Calculated properties

crystal & space group & case & measured & theory & remark & result \\
\hline
ZrScSb & P4/nmm & - & - & DFT (PBEsol) & - & density of states N(E) averaged over approximately E$_{F}$ ± 0.4 eV 0.859 states/eV per atom; highest phonon frequency at q = 0 for the cell used in the calculation 280.7 1/cm; ΔH$_{mix}$ relative to Sc$_{2}$Sb (P4/nmm) and Zr$_{2}$Sb (P4/nmm) 56.10 meV per atom \\
Ti$_{3}$Ni & P4/mmm & - & - & hybrid DFT (HSE06) & - & volume per atom 15.1 Å³/atom \\
ZnCuIr4Sn4 & C2/m & - & - & DFT (PBEsol) & - & E$_{f}$ -0.14 eV/atom \\
Ce2TeH4 & R-3m & - & - & DFT (r2SCAN) & - & density of states N(E) averaged over approximately E$_{F}$ ± 0.2 eV 1.803 states/eV per atom; degree of spin polarisation around E$_{F}$ 100 %; maximum atom-resolved spin moment 0.882 Bohr magnetons \\
Sr$_{3}$Ca$_{3}$As$_{4}$P$_{2}$ & P$\bar{6}$2m & - & - & PET-OMAD-S (machine-learned potential) & - & volume per atom 27.0 Å³/atom \\
Au6As3Te2Se & Cm & - & - & DFT (PBEsol) & - & E$_{f}$ 0.04 eV/atom \\
Rb2K3AgO2Te & Pmm2 & - & - & SevenNet-0 (machine-learned potential) & - & E$_{f}$ -1.03 eV/atom \\
monoclinic wolframite-type CuWO$_{4}$ & - & +1% biaxial strain in the (010) plane & unstrained CuWO4 (P-1): ordered moment 0.67 μB (for Cu) & DFT-LDA & not the ground state & density of states N(E) averaged over approximately E$_{F}$ ± 0.4 eV 0.307 states/eV per atom; degree of spin polarisation around E$_{F}$ -16.88 %; maximum atom-resolved spin moment 0.490 Bohr magnetons \\
AuSn & I4/mmm & - & - & DFT (r2SCAN) & - & density of states N(E) averaged over approximately E$_{F}$ ± 0.4 eV 0.445 states/eV per atom \\
BaPd & R$\bar{3}$m & - & - & DFT (PBEsol) & - & unscreened plasma energy in the basal plane 1.810 eV; ρ × λ (directional average) 54.93 10⁻¹⁶ Ω m²; basal-plane ρλ 58.93 10⁻¹⁶ Ω m²; out-of-plane (c-axis) ρλ product 48.36 10⁻¹⁶ Ω m² \\
NiAs-type SnCu & - & - & - & hybrid DFT (HSE06) & - & lowest zone-center optical phonon frequency (negative if imaginary) 100.6 1/cm \\
PdSnF$_{6}$ & R$\bar{3}$ & +1.5% biaxial strain in the (0001) plane & - & DFT (r2SCAN) & - & density of states N(E) averaged over approximately E$_{F}$ ± 0.2 eV 0.865 states/eV per atom; E$_{strain}$ 0.149 meV per atom; mean in-plane stress σ$_{∥}$ (positive = tensile) 0.172 GPa \\
CrSnO$_{2}$ & P6$_{3}$/mmc & - & - & r²SCAN+rVV10 & - & E$_{f}$ -1.82 eV/atom \\
ordered Sn$_{0.5}$Ge$_{0.25}$Si$_{0.25}$ & P3m1 & - & - & r²SCAN+SOC & - & E$_{f}$ 0.14 eV/atom \\
Al5P4As & Imm2 & at 4 GPa & - & DFT (r2SCAN) & - & unit-cell parameter a 3.844 Å; unit-cell edge length b 19.22 Å; lattice parameter c 5.434 Å; theoretical density 2.760 g cm⁻³; average nearest-neighbour interatomic distance 2.344 Å; d$_{min}$(Al–first shell) 2.336 Å \\
orthorhombic Sb$_{2}$Se$_{3}$ & Pnma & -1% biaxial strain in the (010) plane & unstrained Sb2Se3 (Pnma): smallest direct gap 1.22 eV & optB88-vdW & - & calculated minimum direct band gap 0.860 eV \\
Sc$_{2}$Pt$_{2}$Ni$_{2}$ZnIn & P$\bar{4}$m2 & - & - & r²SCAN+rVV10 & - & volume per atom 15.4 Å³/atom \\
NbV$_{2}$C$_{2}$ & R$\bar{3}$m & - & - & DFT (PBEsol) & - & volume per atom 10.9 Å³/atom \\
ordered Ge$_{0.25}$Sn$_{0.125}$Si$_{0.625}$ & Cm & - & - & r²SCAN+rVV10 & doubtful: it includes the strain energy of another functional's geometry & ΔH$_{mix}$ relative to GeSi$_{3}$ (Cmme) and GeSn$_{3}$ (Cmme) 55.84 meV per atom \\
Tl2SnTe & I-42d & - & - & DFT (r2SCAN) & - & lowest zone-center optical phonon frequency (negative if imaginary) 16.81 1/cm \\
ordered In$_{0.5}$Al$_{0.5}$P$_{0.75}$As$_{0.25}$ & R3m & +3% biaxial strain in the (0001) plane, other dimensions held & - & PET-OMAD-S (machine-learned potential) & - & lowest zone-center optical phonon frequency (negative if imaginary) 42.92 1/cm \\
SrSiF$_{6}$ & Fm$\bar{3}$m & on the lattice of SrTiF6 & - & DFT (r2SCAN) & - & calculated energy gap 7.42 eV \\
GaIn4As3Bi2 & R3m & - & - & PET-MAD-S 1.6 (machine-learned potential) & - & volume per atom 31.0 Å³/atom \\
ordered Cd$_{2}$Si$_{0.5}$Ge$_{0.5}$O$_{4}$ & F$\bar{4}$3m & - & - & DFT (r2SCAN) & - & total (electronic + ionic) dielectric constant 10.6 \\